| compound | symmetry | case | observed | functional | result |
|---|---|---|---|---|---|
| YScFe2CGe2 | Cm, No. 8 | - | - | r2SCAN | length of lattice vector a 10.47 Å; b-axis lattice constant 3.888 Å; c-axis lattice parameter 6.649 Å; volumetric mass density 6.301 g/cm^3; mean nearest-neighbour distance 2.133 Å; conventional unit cell angle β 128.3 deg |
| Rb4AuI2Cl | P-1 | - | - | r2SCAN | length of lattice vector a 10.05 Å; b-axis lattice constant 10.07 Å; c-axis lattice parameter 10.08 Å; volumetric mass density 3.806 g/cm^3; mean nearest-neighbour distance 3.495 Å |
| C10H4F2O2S | Pnma, No. 62 | under an applied pressure of 6 GPa | C10H4F2O2S (Pnma): a = 19.837 Å (single crystal, 120 K, single-crystal X-ray diffraction, on the paper's own axes) | HSE06+D3 | length of lattice vector a 19.21 Å; b-axis lattice constant 10.89 Å; c-axis lattice parameter 3.310 Å; volumetric mass density 2.171 g/cm^3; mean nearest-neighbour distance 1.253 Å; min. F–1NN distance 1.346 Å |
| AgScInAl | Pmmm, No. 47 | uniaxial [010] strain of +1.5% | - | r2SCAN | length of lattice vector a 4.314 Å; b-axis lattice constant 4.231 Å; c-axis lattice parameter 4.269 Å; volumetric mass density 6.279 g/cm^3; mean nearest-neighbour distance 3.005 Å; min. Ag–1NN distance 3.005 Å |
| NbMn2S6 | C2/m, No. 12 | - | - | rVV10 | length of lattice vector a 12.98 Å; b-axis lattice constant 3.380 Å; c-axis lattice parameter 8.039 Å; volumetric mass density 3.906 g/cm^3; mean nearest-neighbour distance 2.369 Å; conventional unit cell angle β 107.7 deg |
| Pd2Te3 | R-3, No. 148 | - | - | r2SCAN | length of lattice vector a 7.102 Å; c-axis lattice parameter 16.83 Å; volumetric mass density 8.072 g/cm^3; mean nearest-neighbour distance 2.718 Å |
| ReB3 | R-3m | +3% biaxial strain in the (0001) plane | - | r2SCAN | length of lattice vector a 5.331 Å; c-axis lattice parameter 9.173 Å; volumetric mass density 9.648 g/cm^3; mean nearest-neighbour distance 1.869 Å; min. B–1NN distance 1.747 Å; first-shell B bond distance (max.) 1.836 Å |
| Ba2TlNbO6 | I4/m, No. 87 | - | - | HSE06 | length of lattice vector a 5.917 Å; c-axis lattice parameter 8.441 Å; volumetric mass density 7.507 g/cm^3; mean nearest-neighbour distance 2.169 Å; minimum nearest-neighbour distance for Tl 2.236 Å |
| Au3Ni4 | C2/m, No. 12 | FM ordering | - | r2SCAN | length of lattice vector a 8.189 Å; b-axis lattice constant 3.889 Å; c-axis lattice parameter 6.123 Å; volumetric mass density 14.36 g/cm^3; mean nearest-neighbour distance 2.526 Å; conventional unit cell angle β 101.7 deg |
| NbV2Si | Ama2 | - | - | r2SCAN | length of lattice vector a 4.881 Å; b-axis lattice constant 6.807 Å; c-axis lattice parameter 6.792 Å; volumetric mass density 6.560 g/cm^3; mean nearest-neighbour distance 2.444 Å; min. V–1NN distance 2.335 Å |
| Ti6NbAl5 | P2/m, No. 10 | - | - | r2SCAN | length of lattice vector a 4.748 Å; b-axis lattice constant 5.938 Å; c-axis lattice parameter 6.994 Å; volumetric mass density 4.367 g/cm^3; mean nearest-neighbour distance 2.778 Å; conventional unit cell angle β 96.66 deg |
| Pd3In | Pm-3m, No. 221 | uniaxial [111] strain of -0.8% | - | r2SCAN | length of lattice vector a 4.002 Å; volumetric mass density 11.24 g/cm^3; mean nearest-neighbour distance 2.820 Å; min. In–1NN distance 2.820 Å; first-shell In bond distance (max.) 2.840 Å; strain averaged over the two transverse directions 0.262 % |